DFT results

## V6CoCu [P-6m2, no. 187]
DFT (PBE) results
energy of formation: 0.1 eV per atom

## ZrN [P63/mmc]
LAK results
energy of formation: -1.5 eV per atom
expt.: ZrN (Fm-3m): formation enthalpy -87 kcal/mol (298 K)

## MnS2 [Pnma], +0.8% biaxial strain in the (001) plane
PET-OMat-S (machine-learned potential) results
remark: doubtful: it relaxed to a cell whose proportions differ from the given one's by over 8%
volume: 18 Å³ per atom
expt.: unstrained MnS2 (Pa-3): volume 18.76 Å³/atom (diffraction)

## MgZnO2 [P3m1]
DFT (PBEsol) results
shear modulus (Hill average): 42.84 GPa
Young's modulus (Hill average): 115.9 GPa
elastic constant C11: 198.2 GPa
elastic constant C12: 112.5 GPa
elastic constant C13: 98.53 GPa

## Li5FeNi4O10 [R-3m]
PBE+U results
volume: 9 Å³ per atom

## TiIrO4 [Cmmm, no. 65], uniaxially strained by +2% along [001]
DFT (PBEsol) results
lattice constant a: 6.370 Å
lattice constant b: 6.389 Å
lattice constant c: 3.119 Å
density: 7.955 g/cm³
mean distance to the nearest neighbour: 1.967 Å
shortest distance from Ti to its first shell of neighbours: 1.970 Å

## ordered Cd0.75Zn0.25S [P-43m, no. 215], applied [001]–[110] shear of +3%
PET-OMAD-S+D3(BJ) (machine-learned potential) results
energy relative to the unstrained cell: 1.827 meV/atom
shear stress: 0.869 GPa

## chalcopyrite zinc silicon arsenide [I-42d, no. 122]
DFT (PBEsol) results
lattice constant a: 5.594 Å
lattice constant c: 10.93 Å
density: 4.724 g/cm³
mean distance to the nearest neighbour: 2.387 Å
expt.: a = 5.611 Å (chalcopyrite, 298 K), density 4.7 g/cm³ (chalcopyrite)

## ordered W0.125Mo0.875N [P-6m2, no. 187], uniaxially strained by +1% along [0001]
DFT (PBEsol) results
volume: 10 Å³ per atom

## HfZr2N3 [P-3m1, no. 164], uniaxially strained by -1.2% along [11-20]
r2SCAN meta-GGA results
mean transverse strain: 0.354 %

## BaIn2HfO6 [P4/mmm, no. 123]
DFT (PBE) results
mean electron mass: 0.46 electron masses

## CdIn2Se4 [I-4m2]
DFT (PBE) results
density of states at the Fermi level: 0.341 states/eV per atom
energy relative to the I-42m structure: 207.0 meV/atom

## ZrSSe, free-standing 2D crystal, in the SnSSe lattice
DFT (PBEsol) results
ionization potential: 5.9 eV

## GaBP2 [R3m, no. 160]
DFT (PBE) results
theoretical band gap: 0.5 eV

## CaZrO3 (calcium zirconium oxide) [Cm, no. 8]
DFT (PBE) results
mean electron mass: 1.19 electron masses

## Zr3Cl4F2, free-standing 2D crystal, +1.5% in-plane uniaxial strain perpendicular to the shortest lattice vector
DFT (PBEsol) results
theoretical band gap: 1.1 eV

## RbC8 (rubidium graphite) [Fddd, no. 70], uniaxially strained by +2.4% along [010]
SCAN results
remark: doubtful
density of states within about 0.4 eV of the Fermi level: 0.179 states/eV per atom

## tetragonal hafnia, -1.2% biaxial strain parallel to (001)
HSE06@PBE results
theoretical smallest direct gap: 6.591 eV
expt.: unstrained HfO2 (monoclinic, P21/c): smallest direct gap 5.61 eV (powder, 300 K, diffuse reflectance)

## ordered Ge1.5Sn1.5N4 [Pm, no. 6]
PET-OMat-S (machine-learned potential) results
lowest optical phonon at the zone centre (negative if imaginary): -107.6 cm⁻¹

## AuGa2 [Fm-3m]
DFT (PBEsol) results
theoretical band gap: 0.0 eV
expt.: band gap 0 eV (CaF2 type, a metal, no gap)

## wurtzite Si0.5Ge0.5
MS2 results
mean electron mass: 0.28 electron masses

## ordered In0.5Ga0.5P [P-4m2, no. 115], in the InGaAs2 lattice
MACE-MPA-0 (machine-learned potential) results
shear modulus (Hill average): 29.45 GPa
Young's modulus (Hill average): 71.02 GPa
elastic constant C11: 82.04 GPa
elastic constant C12: 9.98 GPa
elastic constant C13: 26.54 GPa
elastic constant C33: 72.21 GPa

## Li2Ag [P6/mmm]
PET-MAD-S 1.6 (machine-learned potential) results
energy of formation: -0.1 eV per atom

## TeBr2 (tellurium dibromide) [P4_2/mnm, no. 136], under 4 GPa
r2SCAN+D4 results
hole mass (harmonic mean over directions): 0.331 m_e

## Ir2PdNiGe4 [Pm, no. 6]
vdW-DF-cx results
volume: 15 Å³ per atom

## CdTe (cadmium telluride), uniaxially strained by +1.6% along [001]
PW91 results
energy relative to the unstrained cell: 0.675 meV/atom
uniaxial stress, positive in tension: 0.384 GPa

## ordered Ge0.25Si0.75O2 [P2/m, no. 10]
rev-vdW-DF2 results
theoretical smallest direct gap: 3.905 eV

## ordered W0.25Mo0.75N [P-3m1, no. 164], uniaxially strained by -2.25% along [0001]
DFT (PBEsol) results
volume: 10 Å³ per atom

## TaNbS2Se2 [P3m1, no. 156]
r2SCAN+D3(BJ)-ATM results
remark: doubtful: it includes the strain energy of another functional's geometry
energy of formation: -1.1 eV per atom

## B1 lanthanum arsenide, -2% biaxial strain parallel to (001)
MACE-MPA-0 (machine-learned potential) results
energy relative to the unstrained cell: 12.70 meV/atom
mean in-plane stress, positive in tension: -3.571 GPa

## RuSi (ruthenium monosilicide) [P6_3/mmc, no. 194], initially wurtzite
r2SCAN meta-GGA results
volume: 17 Å³ per atom

## RbNa2V3O9 [P-1, no. 2]
PBE+U results
volume: 16 Å³ per atom